[HSE06] Li6SrCa2O6 (R-3): calculated direct gap E_g^dir = 6.35 eV
[HSE06] VNbO2Br4 (C2, monoclinic): calculated direct gap E_g^dir = 1.87 eV
[HSE06] AlTlO2 (Fd-3m, cubic): calculated direct gap E_g^dir = 3.71 eV
[HSE06] Sn4AuRb3 (Imm2, orthorhombic): calculated direct gap E_g^dir = 0.72 eV
[HSE06] CsBaAs (P4/nmm): calculated direct gap E_g^dir = 1.52 eV
[HSE06] In2Mg2SrN4 (Cm, monoclinic): calculated direct gap E_g^dir = 1.68 eV
[HSE06] SnTl2S3 (C2/m, monoclinic): calculated direct gap E_g^dir = 1.48 eV [experiment: band gap 1.44 eV (monoclinic)]
[HSE06] AlBaGeH (P3m1, trigonal): calculated direct gap E_g^dir = 1.67 eV, density = 4.62 g/cm3, signed distance to the hull of all other phases (positive above) = -89 meV per atom
[HSE06] rutile-type MnF2: calculated direct gap E_g^dir = 4.85 eV, density = 3.88 g/cm3 [experiment: band gap 9.0 eV (rutile), density 3.891 g/cm³ (298 K)]
[HSE06] Ba10Te8I9Cl3 (P4, tetragonal): calculated direct gap E_g^dir = 1.63 eV
[r2SCAN+rVV10] VSbO4 (P2_1/m, monoclinic): calculated direct gap E_g^dir = 2.54 eV
[HSE06] Ti2HfS6 (C2/m, monoclinic): calculated direct gap E_g^dir = 1.26 eV
[HSE06] UBaNa2OS4 (Imm2, orthorhombic): calculated direct gap E_g^dir = 2.01 eV
[HSE06+D3] AlIn2AsSe3 (P3m1, trigonal): calculated direct gap E_g^dir = 1.03 eV, density = 5.42 g/cm3, signed distance to the hull of all other phases (positive above) = 80 meV per atom
[HSE06] Zn2TeI2 (I-4m2, tetragonal): calculated direct gap E_g^dir = 2.94 eV
[HSE06] alpha-BaSnP2O8: calculated direct gap E_g^dir = 6.10 eV [experiment: optical gap 3.65 eV (UV absorption edge, UV-Vis absorption)]
[HSE06] Tl3MoO4(HSeO3)·2H2O (P1): calculated direct gap E_g^dir = 4.30 eV, calculated energy gap including spin-orbit interaction = 4.13 eV
[HSE06] Be4SrBaN4 (P4/m, tetragonal): calculated direct gap E_g^dir = 1.73 eV
[HSE06] alpha-Al2O3: calculated direct gap E_g^dir = 8.16 eV, density = 4.00 g/cm3, signed distance to the hull of all other phases (positive above) = -342 meV per atom [experiment: band gap 8.8 eV, density 3.9 g/cm³ (trigonal)]
[r2SCAN] MgLi2GeS4 (Pmn2_1, orthorhombic): calculated direct gap E_g^dir = 3.16 eV
[r2SCAN+U] VNaF3 (Pnma, orthorhombic): calculated direct gap E_g^dir = 2.66 eV
[HSE06] Re2SnO9 (C2/c, monoclinic): calculated direct gap E_g^dir = 4.39 eV
[HSE06+D3] AgTlSe (Pnma, orthorhombic): calculated direct gap E_g^dir = 1.00 eV, density = 9.33 g/cm3, signed distance to the hull of all other phases (positive above) = -21 meV per atom [experiment: density 8.93 g/cm³ (TiNiSi type, X-ray diffraction)]
[HSE06] ZnNaSb (P6_3mc, hexagonal): calculated direct gap E_g^dir = 0.68 eV
[HSE06] SrCl2 (P4/nmm, tetragonal): calculated direct gap E_g^dir = 6.05 eV, density = 3.22 g/cm3, signed distance to the hull of all other phases (positive above) = 83 meV per atom [experiment: SrCl2 (Fm-3m): band gap 7.5 eV (Cl K and L2), density 3.05 g/cm³ (given as specific gravity)]
[HSE06] WTl6O12 (R-3, rhombohedral): calculated direct gap E_g^dir = 1.37 eV
[HSE06] CdBa2As2 (Cmc2_1, orthorhombic): calculated direct gap E_g^dir = 1.03 eV, density = 5.44 g/cm3, signed distance to the hull of all other phases (positive above) = -75 meV per atom
[HSE06] BeCN2 (P1, triclinic): calculated direct gap E_g^dir = 3.33 eV
[HSE06] Sn2LiRbTe3 (R3m, rhombohedral): calculated direct gap E_g^dir = 1.50 eV
[HSE06] K2CuBi (Cmcm): calculated direct gap E_g^dir = 1.62 eV
[HSE06] MoZnBa3O7 (Cmcm, orthorhombic): calculated direct gap E_g^dir = 3.19 eV
[HSE06] ScCuBa2O4 (P4/mmm, tetragonal): calculated direct gap E_g^dir = 3.53 eV